1. In₅AlP₆ (indium aluminum phosphide) in Pm, -1% equibiaxial strain in (001): PET-MAD-S 1.6+D3(BJ) (machine-learned potential) volume per atom 24 Å^3/atom
2. Ta2W3N5 in Cm, -1.5% biaxial strain in the (010) plane: r2SCAN volume per atom 10 Å^3/atom
3. barium aluminum tantalate (Ba₂AlTaO₆) in P4/mmm, +2% equibiaxial strain in (100): LDA (remark: doubtful) CBM effective mass 0.40 m0
4. ordered Sn₁.₅Si₀.₅Pb in Cm: PBEsol volume per atom 34 Å^3/atom
5. Cd₅Mg₃S₇Se in R3m: PET-MAD-S 1.6 (machine-learned potential) formation enthalpy -1.1 eV atom⁻¹
6. Sb₄AlP₅ in R3m: HSEsol calculated Eg (direct) 1.038 eV
7. L21 Co₂ZrGa: PBEsol Debye characteristic temperature from elastic data 418.4 K
8. Ga₄NP₂As in R3m: LDA (remark: doubtful: it includes the strain energy of another functional's geometry) formation enthalpy -0.3 eV atom⁻¹
9. Cs₃MgCl₅ (cesium magnesium chloride) in I4/mcm: PBEsol volume per atom 34 Å^3/atom
10. cobalt(II) tantalate (CoTa₂O₆) in C2/m, -2.4% equibiaxial strain in (001): PBEsol longest Ta–neighbour distance in the first coordination sphere 2.342 Å, εzz (z normal to the (001) plane) 2.435 %
11. MnHgS₂ (manganese mercury sulfide) in P3m1, lattice fixed to that of CdHgS₂: PBEsol magnetic moment 1.2 Bohr magnetons per atom
12. cubic rubidium calcium trifluoride: LDA (remark: without LO-TO splitting) top zone-centre optical mode 456 cm-1
13. MnS in P63/mmc: PBEsol highest spin moment of any atom 3.092 μB [measured: MnS (α, Fm-3m): ordered moment = 5 μB (for Mn, 4.2 K)]
14. cubic perovskite AlBiO₃: r2SCAN+SOC CBM effective mass 0.22 m0
15. In₇GaNSb₇ in Cm: PET-OMat-S (machine-learned potential) lowest zone-center optical phonon frequency (negative if imaginary) 22.12 cm-1
16. 4H-germanium carbide in P6₃mc, initially P63mc, polymorph 2: r2SCAN+SOC calculated bandgap energy 2.4 eV
17. SnSiGe2 in Pm: GFN1-xTB (tight binding) volume per atom 25 Å^3/atom
18. Mg₆ZnO₇ (magnesium zinc oxide) in C2/m: r2SCAN+D3(BJ) (remark: doubtful: it includes the strain energy of another functional's geometry) formation enthalpy -2.9 eV atom⁻¹
19. InSbSeTe₂, sheet: PBEsol in-plane ⟨Y2D⟩ 42.94 N/m
20. t-hafnium(IV) oxide, under an applied pressure of 3 GPa: PET-OMat-S+D3(BJ) (machine-learned potential) (remark: without LO-TO splitting) top zone-centre optical mode 678 cm-1 [measured: HfO2 (P21/c) at ambient pressure: highest zone-centre phonon = 773 cm⁻¹ (Raman scattering)]
21. HfTiSi₂O₈ in Pmmm, -3% equibiaxial strain in (010): r2SCAN calculated Eg (direct) 1.865 eV
22. CdZnSSe in P3m1, under an applied pressure of 2 GPa: MACE-MPA-0+D3(BJ) (machine-learned potential) volume per atom 23 Å^3/atom
23. ScBi₂RuO₆ (scandium bismuth ruthenium oxide) in R3: SevenNet-0 (machine-learned potential) lowest zone-center optical phonon frequency (negative if imaginary) 66.34 cm-1
24. Cd₂HgF₆ (cadmium mercury fluoride) in Immm: LDA formation enthalpy -2.1 eV atom⁻¹
25. Janus SnSSe, -2.4% equibiaxial strain in (0001): SevenNet-0+D3(BJ) (machine-learned potential) volume per atom 23 Å^3/atom
26. tungsten monophosphide (WP) in P6̄m2, under an applied pressure of 10 GPa: PBE volume per atom 14 Å^3/atom [measured: WP (Pnma) at ambient pressure: volume = 14.39 Å³/atom (diffraction)]
27. GeSi2 in P-3m1: PBEsol (remark: without LO-TO splitting) top zone-centre optical mode 488 cm-1
28. TiVO₄ (titanium vanadium oxide) in I4₁md: MACE-MPA-0 (machine-learned potential) (remark: without LO-TO splitting) top zone-centre optical mode 737 cm-1
29. zinc blende tantalum(III) nitride in F4̄3m: optB88-vdW density of states within about 0.2 eV of the Fermi energy 0.639 states/eV per atom, average vF 3.830 10⁵ m/s
30. Mn-Fe-Co compound MnFe₆Co in I4/mmm: r2SCAN+rVV10 magnetic moment 2.6 Bohr magnetons per atom
31. Mg2ZnCl6 in C2/m: PBE+D3(BJ) mean bond length between the Zn site and its 6 nearest neighbours 2.477 Å
32. Y-Pt-Zn compound Y₂PtZn in P4/mmm, -0.5% equibiaxial strain in (001): r2SCAN lowest zone-center optical phonon frequency (negative if imaginary) 87.64 cm-1